formula	symmetry	case	method	remark	maximum zone-center phonon frequency (no LO-TO splitting) [1/cm]	measured
CdInGaSe2Te2	C2	at 2 GPa	r2SCAN	without LO-TO splitting	245	-
magnesium aluminum oxide spinel	Fd$\bar{3}$m	under uniaxial strain of +2.4% in the [111] direction, other dimensions fixed	r2SCAN	without LO-TO splitting	750	unstrained MgAl2O4 (cubic spinel, Fd-3m): highest zone-centre phonon 782 cm⁻¹ (single crystal, Raman spectroscopy)
GaAl$_3$As$_2$PSb	Cm	-	GFN1-xTB (tight binding)	without LO-TO splitting	383	-
hexagonal diamond silicon	P6$_3$/mmc	+0.5% strain applied along the [0001] axis	HSE12	without LO-TO splitting	530	unstrained Si (4-layer polytype, P63/mmc): highest zone-centre phonon 516 cm⁻¹ (powder, Raman at room temperature)
AuCuHgSnS$_4$	I$\bar{4}$	-	MACE-MPA-0 (machine-learned potential)	without LO-TO splitting	296	-
Ga$_2$NP	P3m1	at the lattice parameters of Ga$_2$NAs	PBEsol	without LO-TO splitting	574	-
ordered BeS$_{0.5}$Se$_{0.5}$	I$\bar{4}$2d	+0.8% strain applied along the [100] axis	PBEsol	without LO-TO splitting	633	-
Rb$_3$CuI$_2$	Immm	biaxial ε$_∥$ = +1%, (001) plane	r2SCAN	without LO-TO splitting	79	-
AuAgIn$_3$Sn	Pmm2	under 3 GPa pressure	PET-MAD-S 1.6 (machine-learned potential)	without LO-TO splitting	158	-
Ba$_2$AuBi	Fm$\bar{3}$m	-	PBEsol	without LO-TO splitting	86	-
HfPtS$_4$	P$\bar{3}$m1	(0001) biaxial strain, ε$_∥$ = +2%, ε$_⊥$ = 0	HSE06+D3	without LO-TO splitting	345	-
TaNbCuNi	P4mm	-	PBEsol	without LO-TO splitting	234	-